Calculated properties

DFT (PBEsol) run on ZnNi4Sc in F-43m, +1.5% biaxial strain in the (001) plane finished: V/N = 12.5 Å^3/atom
DFT (PBEsol) run on cubic NbBaO3, at 3 GPa finished: V/N = 13.4 Å^3/atom; vs observed: NbBaO3 (Pm-3m) at ambient pressure: volume 13.18 Å³/atom (diffraction)
HSEsol run on PbSn2Se3 in P-3m1 finished: V/N = 26.8 Å^3/atom
DFT (PBEsol) run on AlZnCsP2 in C2/m (remark: doubtful) finished: hole eff. mass (directional harmonic avg.) = 0.884 m_e
r2SCAN+rVV10 run on Pt2SnTiS8 in P2/m finished: bulk modulus K = 43 GPa
r2SCAN meta-GGA run on AgRu5MoW in Amm2, +0.8% biaxial strain in the (001) plane finished: V/N = 14.5 Å^3/atom
PET-OMat-S (machine-learned potential) run on Zn6S3Se2Te in R3m finished: bulk modulus K = 58 GPa
PET-OMat-S (machine-learned potential) run on Ni4MnY in F-43m finished: E_f = -0.28 eV atom⁻¹
DFT (PBEsol) run on GaNiAgSc in F-43m finished: E_f = -0.39 eV atom⁻¹
r2SCAN meta-GGA run on AuYOTe in Cmme finished: CBM effective mass = 0.59 m_e
DFT-LDA run on URuGa5 in P4/mmm, +2.4% uniaxial strain along [001] finished: electronic DOS in a window of about ±0.4 eV centered on the Fermi energy = 0.913 states/eV per atom, largest atomic spin magnetic moment = 1.516 μ_B
r2SCAN meta-GGA run on FeCo2Se4 in C2/m finished: calculated Eg = 0.00 eV
MACE-MPA-0 (machine-learned potential) run on Nb4GaS8 in F-43m, at 4 GPa finished: V/N = 18.9 Å^3/atom; vs observed: Nb4GaS8 (F-43m) at ambient pressure: volume 19.14 Å³/atom (293 K, diffraction)
r2SCAN meta-GGA run on ZrSi in Cmmm, on the lattice of TaSi finished: electronic DOS in a window of about ±0.2 eV centered on the Fermi energy = 0.450 states/eV per atom, Fermi velocity averaged over the Fermi surface = 4.997 10⁵ m/s
HSE06+BSE run on TiRaF6 in R-3m finished: binding energy of the first direct exciton = 3.321 eV, energy of the lowest optically active exciton = 4.115 eV, 589 nm refractive index with excitonic contributions included = 1.630
r2SCAN meta-GGA run on Hg3Zn3S2Se4 in P3m1 finished: lowest ω_opt(Γ) (< 0 if imaginary) = 14.90 cm⁻¹